First-principles data

PBEsol gives C14 Be2V [P63/mmc] a volume of 9.5 Å^3/atom.
r2SCAN+SOC gives TaRu₃ [P6₃/mmc] a density of states N(E) averaged over approximately EF ± 0.2 eV of 1.155 states/eV per atom.
HSE06 gives CuZnGe [F4̄3m] (using the AuZnGe cell parameters) a calculated E_gap of 0.00 eV.
PET-MAD-S 1.6 (machine-learned potential) predicts that GaAl4AsSb4 [R3m] (-1.5% biaxial strain in the (0001) plane) (remark: without LO-TO splitting) has a highest-frequency Γ mode without LO–TO splitting of 361 cm^-1.
r2SCAN predicts that Ag₂InGaTe₄ [I4̄2m] has a unit-cell edge length a of 6.289 Å, a cell parameter along the c axis of 13.08 Å, a mass density of 5.848 g/cm^3 and a nearest-neighbor distance averaged over all atoms of 2.708 Å.
r2SCAN predicts that SrCaO₂ [P4/mmm] (under 6 GPa) has a relative volume variation of -5.034 %.
PBEsol gives In6AlAs6Sb [R3m] (remark: without LO-TO splitting) a highest-frequency Γ mode without LO–TO splitting of 304 cm^-1.
revTPSS gives ZrMoN [P31m] a density of states N(E) averaged over approximately EF ± 0.2 eV of 0.368 states/eV per atom.
PET-OMAD-S (machine-learned potential) predicts that LaRh₂GaGe [I4mm] has a formation energy per atom of -0.88 eV atom⁻¹.
mBEEF gives CuPt-ordered Ga2PAs [R3m] a calculated E_gap of 1.40 eV. Experimentally, Ga2PAs (alloy, F-43m) has a band gap of 2.0 eV (300 K).
mBEEF gives Mg₃ZnO₄ [P3m1] (+0.75% biaxial strain parallel to (0001)) a calculated E_gap of 2.91 eV.
RS-DDH gives Hf₂TiGeO₈ [C222] (using the Hf₂SnGeO₈ cell parameters) a calculated lowest direct bandgap of 5.008 eV.
PBEsol predicts that Hf₆N₂O [P3̄1m] (under 5 GPa) has a density of states N(E) averaged over approximately EF ± 0.2 eV of 0.662 states/eV per atom.
SevenNet-l3i5 (machine-learned potential) gives Cs2AsNO6 [Pmm2] a volume of 20.8 Å^3/atom.
PBEsol gives Pb₃Zn₂SeTe₄ [R3m] (using the Hg₃Zn₂SeTe₄ cell parameters) (remark: doubtful: the gap is so narrow that the bands may be crossed or inverted) a calculated E_gap of 0.04 eV.
r2SCAN predicts that InGaAl₂N₄ [R3̄m] has a volume of 9.6 Å^3/atom.
HSE06 predicts that In₂S₂Te [I4₁md] has a calculated lowest direct bandgap of 2.554 eV and a harmonic average of the effective mass of holes over crystal directions of 2.167 m_e.
PET-OMat-S (machine-learned potential) gives GeSi4 [I-4m2] (remark: without LO-TO splitting) a highest-frequency Γ mode without LO–TO splitting of 491 cm^-1.
MVS gives Ge₅S₂Se₃ [R3̄m] a calculated E_gap of 0.00 eV.
SevenNet-0+D3(BJ) (machine-learned potential) gives CsKNaLuF₆ [I4̄] a maximum zone-centre vibrational frequency of the computational cell of 486.6 cm^-1.
HSE06 predicts that TiNi4Cu [F-43m] (remark: doubtful) has a density of states N(E) averaged over approximately EF ± 0.2 eV of 0.400 states/eV per atom.
r2SCAN+rVV10 gives YCoAl₅ [P4/mmm] ([100] axis strained uniaxially by +2%) a volume of 17.2 Å^3/atom.
rVV10 gives CoTeI [Pmmn] (uniaxial [100] strain of +2.4%, laterally clamped) (remark: without LO-TO splitting) a highest-frequency Γ mode without LO–TO splitting of 224 cm^-1.
PBE0 predicts that BiSAt [P2₁/m] ([100] axis strained uniaxially by +3%) has a calculated E_gap of 2.62 eV.